First-principles data

zincblende SiGe (110) surface [#216], 13.8 Å slab, dangling bonds saturated with H by LDA → valence band maximum below the vacuum level 4.5 eV
3R-GaSe, P incorporated on the Se sublattice (P_Se) (site 2 of 2), on 1 of 14 sublattice sites by PBE+D3(BJ) → a-axis length 3.783 Å, cell length c 23.18 Å, average distance from the impurity site to the 3 nearest atoms 2.332 Å, volumetric strain based on volume per atom -1.884 %
GeS [#160], neutral H interstitial (Hᵢ), Ge-rich environment, 32 atoms per supercell by r2SCAN (remark: doubtful: it includes the strain energy of another functional's geometry) → defect formation enthalpy ΔHf 1.6 eV
Mo₂AsP (100) surface [#31], 6.6 Å thin film by PBE → work function φ 4.4 eV
HfTiSi₂ [#11] by revPBE → N(E) within ~0.2 eV of EF 0.280 states/eV per atom
TiMoN₂ [#187] by LDA → N(E) within ~0.2 eV of EF 0.353 states/eV per atom, average band velocity magnitude at EF 2.041 10⁵ m/s
WMoO₄ [#8], sheet, 1-layer by PBE → average electron effective mass 0.42 m_e
WNbS₂Se₂ [#187], As incorporated on the Se sublattice (As_Se), As doping level: 12.5% by LDA → N(E) within ~0.4 eV of EF 0.429 states/eV per atom
TaNbW₂O₈ (010) surface [#65], 3.5 Å thin film by PBE → N(E) within ~0.2 eV of EF 0.512 states/eV per atom
Y2HfGeO7 [Cm], (010) surface, 4.6 Å film by TPSS → electron affinity 1.5 eV
HfTe₂ [#164], sheet, 4 layers thick by PBEsol → calculated bandgap 0.0 eV
TaW₆ (010) surface [#69], 11.2 Å thin film by PBEsol → work function φ 4.9 eV
galena (PbS) [Fm-3m] by r2SCAN → calculated bandgap 0.6 eV [experiment: band gap = 0.4 eV (galena)]
Mg₆SiSn₂ (001) surface [#71], 14.0 Å thin film by PBEsol → average nearest-neighbor distance 2.783 Å, film thickness measured between the outermost atomic centers 11.94 Å, separation of the closest pair of atoms 2.691 Å
Ta₂AsP (112̄0) surface [#187], 8.3 Å thin film by PBEsol → average nearest-neighbor distance 2.499 Å, film thickness measured between the outermost atomic centers 7.269 Å, separation of the closest pair of atoms 2.445 Å
HfVO₄ [#4] by PET-OMat-S (machine-learned potential) → volume per atom 11 Å^3/atom
GaVTe₄ [#10], neutral missing vanadium atom (Va_V), supercell of 24 atoms by PBE+D3(BJ) → average outward breathing displacement of the defect's nearest neighbours 0.012 Å, greatest distance moved by any host atom 0.269 Å
Fe₂CoNiB₂ [#42] by MACE-MPA-0 (machine-learned potential) → E_f -0.3 eV per atom
rhombohedral Sb₂Se₃, sheet, 2 layers thick by r²SCAN+D3(BJ) → calculated bandgap 0.5 eV [experiment: bulk Sb2Se3 (phase not stated): band gap = 1.2 eV (direct, approximate value)]
MoSSe [#164], sheet, 4 layers thick by LDA → calculated bandgap 0.6 eV [experiment: MoSSe (P3m1): band gap = 1.96 eV (film, 1 layer, 13 K, scanning tunnelling spectroscopy)]
SnSSe [#8], sheet, 2 layers thick by PBE+D3(BJ) (remark: doubtful) → average electron effective mass 0.35 m_e
C15 ZrFe₂ [#227] by PBEsol → N(E) within ~0.4 eV of EF 0.894 states/eV per atom, spin polarization near the Fermi level -13.44 %, highest spin moment of any atom 1.832 Bohr magnetons [experiment: ordered moment = 1.56 μB (MgCu2 type, for Fe)]
ZrTi₄N₅ (001) surface [#71], 7.6 Å thin film by r2SCAN → calculated bandgap 0.0 eV
BeZnO₂ [#156], neutral missing O atom (v_O) (next to 1 Be), 36-atom supercell, elemental reference states by MACE-MPA-0 (machine-learned potential) → defect formation enthalpy ΔHf 3.7 eV
HgTe [P3221], (10-10) surface, 17.8 Å film by HSE06@PBE → calculated bandgap 1.3 eV [experiment: bulk HgTe (F-43m): band gap = 0.0 eV (300 K)]
RuIrGeSi [P4mm], (110) surface, 8.2 Å film by PBEsol → surface energy σ 1.4 J m⁻²
LuSiGeNbO₈ [#119] by WC → directionally averaged hole effective mass (harmonic mean) 4.088 m_e
InAs, (110) film, about 9 Å thick, with antimony in place of the outermost arsenic by PBE+D3(BJ) → electron affinity 3.7 eV
InAlN₂, (010) film, roughly 12 angstroms thick, using the ordered phase's crystallographic axes, outermost indium atoms replaced by yttrium by PBEsol → valence band maximum below the vacuum level 3.1 eV
CoNiTe4 [P-3m1] by PBE → a-axis length 3.849 Å, cell length c 10.78 Å, density ρ 7.539 g/cm3, average nearest-neighbor distance 2.570 Å, separation of the closest pair of atoms 2.563 Å
Al₃AsSb₂ [#156], Ge incorporated on the Sb sublattice (Ge_Sb) (site 3 of 4), on 1 of 12 sublattice sites by PBE+D3(BJ) (remark: doubtful: it includes the strain energy of another functional's geometry) → substitutional energy 0.6 eV
TlGaS₂ [#156], sheet, 1-layer by PET-MAD-S 1.6+D3(BJ) (machine-learned potential) → cleaving energy 0.3 J m⁻²